PBEsol run on zinc-blende HfC (space group F-43m), (110) surface, 8.8 Å film (remark: doubtful) finished: work function = 3.1 eV; vs measured: HfC (Fm-3m): work function 3.4 eV
PBE run on PbHfS3 (space group Pnma), (010) surface, 7.6-Å-thick slab finished: mean distance to the nearest neighbour = 2.454 Å, distance between the film's outermost nuclei = 7.343 Å, shortest distance between two atoms = 2.365 Å
r2SCAN+SOC run on Sn3PbS4 (space group Pm-3m) finished: calculated band gap = 0.0 eV
r2SCAN run on zinc-blende GaP (space group F-43m) (remark: doubtful: it includes the strain energy of another functional's geometry) finished: formation energy = -0.5 eV per atom; vs measured: formation enthalpy -103 kJ/mol (from red phosphorus, at 298 K, by solution calorimetry in liquid tin)
PBEsol run on GaAlNAs (space group P3m1), neutral Al-on-Ga antisite (4-fold site), 32-atom cell, from the pure elements finished: formation energy = -1.4 eV
LDA run on NaAlGe (space group P4/nmm), Cu substituting for Ge, substituted fraction x = 1/8 finished: density of states within about 0.4 eV of the Fermi level = 0.236 states/eV per atom
SevenNet-0 (machine-learned potential) run on Ruddlesden–Popper Sr3Ti2O7, La substituting for Sr (12-fold site), substituted fraction x = 1/12 finished: substitution energy = -1.3 eV
r2SCAN run on Ti3CN2 (space group P-3m1), B substituting for N, doped with 25% boron finished: density of states within about 0.4 eV of the Fermi level = 0.332 states/eV per atom
PBEsol run on iridium oxide (space group P4_2/mnm), neutral vacant Ir site, supercell of 24 atoms finished: mean outward shift of the defect site's first shell of neighbours = 0.093 Å, largest shift of a host atom = 0.131 Å
r2SCAN run on Pt2Mo-type VNi2, (010) surface, 8.9-Å-thick slab finished: calculated band gap = 0.0 eV
LDA run on AuCu2 (space group P-3m1), (11-20) surface, 6.8-Å-thick slab finished: density of states within about 0.2 eV of the Fermi level = 0.280 states/eV per atom
HSE06@PBE run on GaAl2P2As (space group Imm2), (010) surface, 11.8-Å-thick slab finished: electron affinity = 4.0 eV